Simulation summary

SevenNet-0 (machine-learned potential) run on ScGaAl4N6 in P3m1 finished: mean atomic volume = 11.4 Å3/atom
DFT (PBE) run on Sn3ZnO4, two-dimensional (2D) nanosheet (remark: doubtful) finished: valence band maximum below the vacuum level = 5.08 eV
GW (G₀W₀@PBE) run on monoclinic InGaAlAs3 in Cm, +1% axial strain in the [001] direction finished: theoretical smallest direct gap = 1.255 eV
PBE+D3(BJ) run on hexagonal TiReS2Se2 in P-6m2, -1.5% (0001) biaxial strain (remark: doubtful) finished: largest atomic spin magnetic moment = 0.262 μB
DFT (PBEsol) run on hexagonal Zr2InSi in P63/mmc finished: mean atomic volume = 21.7 Å3/atom
DFT (PBEsol) run on cubic YAu2Tl in Fm-3m (remark: without LO-TO splitting) finished: top zone-centre optical mode = 132 cm-1
DFT (PBEsol) run on LaYTe6, two-dimensional (2D) nanosheet, +3% in-plane biaxial strain finished: elastic strain energy = 23.08 meV atom⁻¹, avg. in-plane σ2D (tension > 0) = 4.883 N/m
DFT (PBEsol) run on rhombohedral AgCu3Pd2Sn2 in R3m, keeping the AgCu3Ni2Sn2 lattice finished: DOS within ~0.2 eV of EF = 0.306 states/eV per atom
PBE0@PBE run on zinc blende AlAs finished: theoretical bandgap energy = 2.78 eV; vs expt.: band gap 2.16 eV (298 K)
DFT (PBE) run on trigonal ordered WS1.75Se0.25 in P3m1, +1.6% (0001) biaxial strain finished: theoretical bandgap energy = 0.54 eV
DFT (r2SCAN) run on monoclinic HfPdCo2Si4 in Pm, at 8 GPa finished: DOS within ~0.2 eV of EF = 0.371 states/eV per atom
DFT (PBEsol) run on monoclinic ordered Ga0.5Al1.5O3 in Cm finished: direction-averaged hole mass mh (harmonic mean) = 3.464 m₀
DFT (PBEsol) run on tetragonal RuNiAl2 in P4/mmm finished: DOS within ~0.2 eV of EF = 0.350 states/eV per atom, avg. Fermi velocity vF = 5.330 10⁵ m/s
DFT (PBEsol) run on orthorhombic YSc2InN4 in Pmm2, +2% (001) biaxial strain finished: direction-averaged hole mass mh (harmonic mean) = 0.353 m₀, elastic strain energy = 11.88 meV atom⁻¹, mean biaxial stress (tension positive) = 7.697 GPa
AM05 run on orthorhombic Hf2ZrNbO8 in Pmm2, +1.5% axial strain in the [100] direction (remark: doubtful) finished: DOS within ~0.4 eV of EF = 0.257 states/eV per atom
PW91 run on MnP-type NiGe finished: DOS within ~0.2 eV of EF = 0.272 states/eV per atom
DFT (LDA) run on trigonal In3GaAl2P6 in P3m1 finished: theoretical bandgap energy = 0.75 eV
MACE-MPA-0 (machine-learned potential) run on monoclinic Li3Mn3SbO8 in C2/m, +2.4% (001) biaxial strain finished: mean atomic volume = 11.6 Å3/atom
PET-OMat-S+D3(BJ) (machine-learned potential) run on wurtzite CuCl in P63mc, -1% axial strain in the [1-100] direction (remark: without LO-TO splitting) finished: top zone-centre optical mode = 277 cm-1; vs expt.: unstrained CuCl (F-43m): highest zone-centre phonon 173 cm⁻¹ (single crystal, 80 K, Raman)
RPBE+SOC run on trigonal ordered Sc0.5Ga0.25Al0.25N in P3m1, -3% (0001) biaxial strain finished: theoretical smallest direct gap = 3.093 eV
rev-vdW-DF2 run on SnO in P63mc finished: crystal density = 5.554 g/cc, mean nearest-neighbor separation = 2.220 Å, a-axis lattice constant = 4.119 Å, unit-cell edge length c = 5.482 Å, smallest separation between any tin atom and another atom = 2.220 Å; vs expt.: SnO (tP4, P4/nmm): density 6.45 g/cm³
DFT (PBEsol) run on wolframite-type ScTaO4 in P2/c, -0.5% axial strain in the [100] direction finished: theoretical smallest direct gap = 4.049 eV
DFT (PBE) run on trigonal Cd2ZnS3 in P3m1 finished: elastic tensor component C33 = 105.8 GPa, elastic tensor component C44 = 17.44 GPa, Poisson's ratio from the Hill-averaged bulk and shear moduli = 0.342, longitudinal sound speed in the polycrystalline material = 4.354 km s⁻¹, polycrystalline transverse sound velocity = 2.136 km s⁻¹, Debye temperature ΘD from the average sound velocity = 247.3 K
DFT (PBEsol) run on NbWTi2O8 in Immm, +4.5% uniaxial strain along [100] finished: mean atomic volume = 11.0 Å3/atom